hexagonal titanium dioxide (TiO$_{2}$) [P6$_{4}$22, #181], biaxially strained by -1% in the (0001) plane
functional: GFN1-xTB (tight binding)
cell volume per atom: 16.9 Å³ per atom
measured: unstrained TiO2 (P42/mnm): volume = 10.41 Å³/atom (diffraction)

tetragonal PtPdGa$_{2}$ [P4/mmm, #123]
functional: PET-OMat-S (machine-learned potential)
cell volume per atom: 15.3 Å³ per atom